{"formula": "KHgAs", "sg": "P6₃/mmc, hexagonal", "xc": "PET-OMAD-S (machine-learned potential)", "V/N [Å³ per atom]": 29.4, "experimental value": "volume = 29.24 Å³/atom (diffraction)"}
{"formula": "Ga3PN2", "sg": "I-4m2", "xc": "MACE-MPA-0 (machine-learned potential)", "V/N [Å³ per atom]": 14.5}
{"formula": "Rh", "case": "at 20 gigapascals", "xc": "PBEsol", "V/N [Å³ per atom]": 12.8, "experimental value": "Rh (Fm-3m) at ambient pressure: volume = 13.75 Å³/atom (diffraction)"}
{"formula": "zinc-blende CdTe", "sg": "F-43m", "xc": "PBEsol", "V/N [Å³ per atom]": 34.3, "experimental value": "volume = 34.01 Å³/atom (diffraction)"}
{"formula": "RuOsAl4", "sg": "Cmmm", "xc": "LDA", "V/N [Å³ per atom]": 13.5}
{"formula": "Y₂C electride", "xc": "r2SCAN", "V/N [Å³ per atom]": 23.2, "experimental value": "volume = 22.71 Å³/atom (diffraction)"}
{"formula": "ScYN2", "sg": "P4/nmm", "xc": "SevenNet-0 (machine-learned potential)", "V/N [Å³ per atom]": 13.3}
{"formula": "MgO", "case": "-0.8% uniaxial strain parallel to [001]", "xc": "LAK", "V/N [Å³ per atom]": 9.2, "experimental value": "unstrained MgO (Fm-3m): volume = 9.35 Å³/atom (300 K, diffraction)"}
{"formula": "Zn₂STe", "sg": "P4̄m2, tetragonal", "case": "-1.5% (001) biaxial strain", "xc": "LAK", "V/N [Å³ per atom]": 24.6}
{"formula": "AgGa", "sg": "P6̄m2, hexagonal", "xc": "r2SCAN", "V/N [Å³ per atom]": 17.0, "experimental value": "AgGa (Pm-3m): volume = 15.94 Å³/atom (diffraction)"}
{"formula": "chalcopyrite Ga₂PAs", "xc": "PBEsol", "V/N [Å³ per atom]": 21.3}
{"formula": "Ta₂HfC₃", "sg": "I4/mmm, tetragonal", "xc": "PBEsol", "V/N [Å³ per atom]": 11.3}
{"formula": "Pd₂CuSb", "sg": "P3m1, trigonal", "xc": "PET-OMat-S (machine-learned potential)", "V/N [Å³ per atom]": 17.4}
{"formula": "2H-SiC", "case": "+1.6% (112̄0) biaxial strain", "xc": "PBE+D4", "V/N [Å³ per atom]": 10.6, "experimental value": "unstrained SiC (P63mc): volume = 10.34 Å³/atom (diffraction)"}
{"formula": "cubic BaF₂", "case": "at 8 gigapascals", "xc": "PET-OMAD-S+D3(BJ) (machine-learned potential)", "V/N [Å³ per atom]": 17.2, "experimental value": "BaF2 (Fm-3m) at ambient pressure: volume = 19.86 Å³/atom (diffraction)"}
{"formula": "Mg2Si", "sg": "Fm-3m", "case": "-0.8% uniaxial strain along [111]", "xc": "PBE", "V/N [Å³ per atom]": 21.7, "experimental value": "unstrained Mg2Si (Fm-3m): volume = 21.22 Å³/atom (diffraction)"}